Computed values

hybrid DFT (HSE06) run on SnCa3H2 [Cmcm] finished: volume = 22.1 Å³/atom; vs experiment: volume = 21.93 Å³/atom (296 K, diffraction)
r²SCAN+rVV10 run on Be2MgCl6 [C2/m] finished: volume = 20.1 Å³/atom
a model fitted to full electron-phonon transport (PBEsol, on bands fitted to HSE06's, with spin-orbit coupling) run on NbKTe2 [P6_3/mmc], carriers: electrons finished: best power factor with electrons, as a mean over directions, by a model fitted to full matrix elements = 37 μW/(cm K²)
hybrid DFT (HSE06) run on Al2Se3 [Cc] finished: volume = 25.5 Å³/atom; vs experiment: volume = 24.63 Å³/atom (diffraction)
DFT (r2SCAN) run on SmSF [P4/nmm] finished: volume = 17.2 Å³/atom; vs experiment: volume = 17.18 Å³/atom (diffraction)
hybrid DFT (HSE06) run on BiLiSe2 [P4/mmm] finished: calculated band gap = 0.00 eV
DFT (r2SCAN) run on Pt4PaTh2 [P-1] finished: density = 15.84 g/cm³, energy above competing phases = 37 meV/atom, cohesive energy = 7.06 eV/atom, states at Fermi level = 0.77 per eV per atom
r²SCANh run on PtK2H6 [Fm-3m] finished: calculated least direct gap = 5.13 eV, density = 3.48 g/cm³